{"compound": "GaSb", "method": "PET-OMAD-S (machine-learned potential)", "B0 [GPa]": 48, "expt.": "bulk modulus = 56 GPa (zincblende)"}
{"compound": "WPt6Al6", "space_group": "Cm", "system": "-1% biaxial strain in the (001) plane", "method": "r²SCAN", "density of states within about 0.4 eV of the Fermi energy [states/eV per atom]": 0.377}
{"compound": "Mo₃SnS₈", "space_group": "Imm2", "system": "under biaxial strain of +1.5% in the (010) plane", "method": "PBE+D3(BJ)", "unit-cell parameter a [Å]": 3.275, "lattice constant b [Å]": 23.66, "lattice constant c [Å]": 5.884, "mass per unit volume [g cm⁻³]": 4.830, "mean NN distance [Å]": 2.434, "shortest S nearest-neighbour distance [Å]": 2.406}
{"compound": "InSe", "system": "two-dimensional (2D) nanosheet, -1.5% in-plane biaxial strain", "method": "PBE", "electron band mass [m_e]": 0.19}
{"compound": "HfZrCo₆B", "space_group": "P4mm", "system": "under biaxial strain of -3.6% in the (100) plane", "method": "PET-OMat-S (machine-learned potential)", "volume [Å3/atom]": 11}
{"compound": "Nb₇Co₆", "space_group": "R3̄m", "system": "uniaxially strained by -1% along [0001]", "method": "PBEsol", "unit-cell parameter a [Å]": 4.927, "lattice constant c [Å]": 25.48, "mass per unit volume [g cm⁻³]": 9.333, "mean NN distance [Å]": 2.505, "shortest Nb nearest-neighbour distance [Å]": 2.474, "d_max from Nb to its first coordination shell [Å]": 3.122}
{"compound": "ordered Ru₂Ge₀.₅Si₀.₅", "space_group": "P6̄m2", "method": "SevenNet-0 (machine-learned potential)", "remark": "without LO-TO splitting", "top zone-centre optical mode [cm⁻¹]": 302}
{"compound": "PdCu₅Sn₂", "space_group": "Pm", "system": "uniaxially strained by -1% along [100]", "method": "r²SCAN", "density of states within about 0.2 eV of the Fermi energy [states/eV per atom]": 0.297, "strain-induced change in total energy [meV per atom]": 0.542, "σ (uniaxial, tension positive) [GPa]": -1.256}
{"compound": "CuAl₂O₄ spinel", "method": "WC", "remark": "doubtful: a missing or small moment may come from starting with too little spin, or none", "net magnetization [μ_B/atom]": 0.0}
{"compound": "TiTaCo6", "space_group": "P4/mmm", "method": "SevenNet-0 (machine-learned potential)", "B0 [GPa]": 198}
{"compound": "ordered YIn₀.₅Ga₀.₅O₃", "space_group": "P6̄m2", "system": "uniaxially strained by -1% along [11̄00]", "method": "PET-OMat-S+D3(BJ) (machine-learned potential)", "volume [Å3/atom]": 13}
{"compound": "half-Heusler MgCuSb", "method": "r²SCAN", "density of states within about 0.2 eV of the Fermi energy [states/eV per atom]": 0.098}
{"compound": "TaReS₂Se₂", "space_group": "P3m1", "method": "r²SCAN+rVV10", "density of states within about 0.2 eV of the Fermi energy [states/eV per atom]": 0.665}
{"compound": "NiAs-type PtSb", "space_group": "P63/mmc", "method": "PBEsol", "mass per unit volume [g cm⁻³]": 12.78, "mean NN distance [Å]": 2.750, "unit-cell parameter a [Å]": 4.172, "lattice constant c [Å]": 5.462, "⟨dNN⟩ (Pt site, 8-fold coordination) [Å]": 2.759, "expt.": "a = 4.132, c = 5.483 Å"}
{"compound": "Co₃ZnF₈", "space_group": "P2/m", "method": "PBE", "largest local spin magnetic moment μ_spin [μ_B]": 2.706}
{"compound": "InGaS2", "space_group": "P-6m2", "method": "PBE+D3(BJ)", "direction-averaged hole mass mh (harmonic mean) [m_e]": 0.357}
{"compound": "Al2SeS", "space_group": "R3m", "system": "R3m order with 0% unlike pairs", "method": "PET-OMAD-S+D3(BJ) (machine-learned potential)", "total energy minus that of the R3m configuration in which 33% of pairs are unlike [meV per atom]": -0.557}
{"compound": "corundum-type In₂O₃", "method": "HSE06@PBE", "computed energy gap [eV]": 2.4, "expt.": "optical gap = 3.7 eV (corundum (α))"}
{"compound": "Hg₃SnS₂Te₂", "space_group": "P4/mmm", "system": "using the Pb₃SnS₂Te₂ cell parameters", "method": "r²SCAN", "mean NN distance [Å]": 2.902, "⟨dNN⟩ (Hg site, 6-fold coordination) [Å]": 3.110}
{"compound": "In2SnSiO7", "space_group": "Cm", "method": "PBEsol", "mass per unit volume [g cm⁻³]": 5.532, "mean NN distance [Å]": 1.835, "unit-cell parameter a [Å]": 6.563, "lattice constant b [Å]": 8.875, "lattice constant c [Å]": 5.124, "conventional unit cell angle β [degrees]": 100.8}
{"compound": "Li3TaSe2Te2", "space_group": "Cmm2", "method": "PBEsol", "remark": "without LO-TO splitting", "top zone-centre optical mode [cm⁻¹]": 395}
{"compound": "ZrSSe", "space_group": "P3̄m1", "method": "PBE+D3(BJ)", "remark": "doubtful", "volume [Å3/atom]": 23}
{"compound": "ScGeBi3Te7", "space_group": "P3m1", "method": "r²SCAN+rVV10", "unit-cell parameter a [Å]": 4.304, "lattice constant c [Å]": 24.39, "mass per unit volume [g cm⁻³]": 6.948, "mean NN distance [Å]": 3.000}
{"compound": "ordered NiGe₀.₄Si₀.₆", "space_group": "P4/mmm", "method": "PBEsol", "formation energy [eV per atom]": -0.3}
{"compound": "ordered In₀.₂Ga₀.₂Al₀.₆N", "space_group": "R3m", "system": "(0001) plane strained biaxially by +2%, remaining dimensions unchanged", "method": "PBE", "electron band mass [m_e]": 0.19}
{"compound": "Cu2ScN2I", "space_group": "I-4m2", "method": "BLYP", "density of states within about 0.2 eV of the Fermi energy [states/eV per atom]": 0.322, "arithmetic mean of the Voigt and Reuss shear moduli [GPa]": 27.88, "E_VRH [GPa]": 76.60, "C11 [GPa]": 148.4, "C12 [GPa]": 124.1, "C13 [GPa]": 59.65}
{"compound": "HfFePdSi₂", "space_group": "I4̄m2", "method": "PET-OMat-S (machine-learned potential)", "C44 [GPa]": 76.78, "ν (Hill average)": 0.310, "polycrystalline longitudinal sound velocity [km/s]": 5.561, "isotropic aggregate VS [km/s]": 2.919, "elastic-constant Debye temperature TD [K]": 397.4}
{"compound": "LaInTe₃", "space_group": "P3m1", "method": "PBE+D3(BJ)", "electron band mass [m_e]": 0.39}
{"compound": "Co₂Ni₃Si₁₀", "space_group": "I4/mmm", "method": "optB88-vdW", "remark": "doubtful: it includes the strain energy of another functional's geometry", "formation energy [eV per atom]": -0.3}
{"compound": "ordered Sn₀.₂₅Si₀.₂₅Ge₀.₅", "space_group": "R3m", "system": "uniaxially strained by -0.8% along [0001]", "method": "GFN1-xTB (tight binding)", "volume [Å3/atom]": 25}
{"compound": "YGaN2", "space_group": "P3m1", "method": "PBE", "remark": "without LO-TO splitting", "top zone-centre optical mode [cm⁻¹]": 611}
{"compound": "ordered Ge₀.₅Si₀.₅O₂", "space_group": "Fmmm", "system": "under 3 GPa pressure", "method": "PBE", "remark": "doubtful", "direction-averaged hole mass mh (harmonic mean) [m_e]": 1.716}